DFT results

Ti3Nb2C3N2 (R-3m) was studied in r2SCAN, where its elastic shear modulus equals 205 GPa and its E-modulus equals 498 GPa. When Ti3Nb2C3N2 (alloy, Fm-3m) is measured, the Young's modulus is 480 GPa (sound velocity).
orthorhombic CuGe2O5 (Pmma, orthorhombic) was studied in r2SCAN, where its elastic shear modulus equals 29 GPa and its E-modulus equals 73 GPa.
Within r2SCAN, rhombohedral Cu2LuP3Zn2 (R-3m, rhombohedral) is found to have an elastic shear modulus of 45 GPa and an E-modulus of 116 GPa.
Within r2SCAN, monoclinic Ba2HfLa2Mg3Nd2O18Ta2 (P2_1/c, monoclinic) is found to have an elastic shear modulus of 83 GPa and an E-modulus of 209 GPa.
hexagonal Ge2Ni3 (P-6m2, hexagonal) was studied in PBEsol, where its elastic shear modulus equals 63 GPa and its E-modulus equals 169 GPa.
tetragonal Bi2La3Te3 (I4/mmm, tetragonal) was studied in r2SCAN+rVV10, where its elastic shear modulus equals 26 GPa and its E-modulus equals 66 GPa.
monoclinic B2LaO6Ti (P2_1/m, monoclinic) was studied in r2SCAN+U, where its elastic shear modulus equals 28 GPa and its E-modulus equals 79 GPa.
Within r2SCAN, Ge5Si11 (P1) is found to have an elastic shear modulus of 65 GPa and an E-modulus of 158 GPa.
Within r2SCAN, tetragonal GeSi5Ti10 (I422, tetragonal) is found to have an elastic shear modulus of 85 GPa and an E-modulus of 213 GPa.
Within r2SCAN+rVV10, trigonal Ge2O6Pb (P-31m, trigonal) is found to have an elastic shear modulus of 100 GPa and an E-modulus of 256 GPa.
Within PBEsol, rhombohedral CaCo7Hf5Sb8TaTi (R3m, rhombohedral) is found to have an elastic shear modulus of 72 GPa and an E-modulus of 181 GPa.
rhombohedral In2MgSe4 (R-3m, rhombohedral) was studied in r2SCAN+rVV10, where its elastic shear modulus equals 16 GPa and its E-modulus equals 41 GPa.
In3Ga4 (Pbcm) was studied in r2SCAN, where its elastic shear modulus equals 9 GPa and its E-modulus equals 26 GPa.
monoclinic O6RuTiY (C2/m, monoclinic) was studied in r2SCAN, where its elastic shear modulus equals 72 GPa and its E-modulus equals 188 GPa.
Within r2SCAN, rhombohedral Ca2NNa5 (R-3m, rhombohedral) is found to have an elastic shear modulus of 7 GPa and an E-modulus of 17 GPa.
La2MgTiO6 (P21/c) was studied in r2SCAN, where its elastic shear modulus equals 91 GPa and its E-modulus equals 229 GPa.
V5NiSi2 (P-4m2) was studied in PBEsol, where its elastic shear modulus equals 85 GPa and its E-modulus equals 225 GPa.
Within r2SCAN, Sc2HfSe4 (Cmmm) is found to have an elastic shear modulus of 45 GPa and an E-modulus of 111 GPa.
orthorhombic NaNi2O4 (Imma, orthorhombic) was studied in r2SCAN+U, where its elastic shear modulus equals 38 GPa and its E-modulus equals 106 GPa.
Within r2SCAN, tetragonal AlLaN2 (I-42d, tetragonal) is found to have an elastic shear modulus of 60 GPa and an E-modulus of 157 GPa.
Within r2SCAN, MnCo2Al3 (P4/mmm) is found to have an elastic shear modulus of 108 GPa and an E-modulus of 253 GPa.
Within r2SCAN, hexagonal Ge3Hf3Mg2 (P6_3/mcm, hexagonal) is found to have an elastic shear modulus of 56 GPa and an E-modulus of 144 GPa.
rhombohedral CrO6V2Zr (R3, rhombohedral) was studied in r2SCAN, where its elastic shear modulus equals 89 GPa and its E-modulus equals 233 GPa.
tetragonal As3S3Tm4 (P4mm, tetragonal) was studied in r2SCAN, where its elastic shear modulus equals 53 GPa and its E-modulus equals 131 GPa.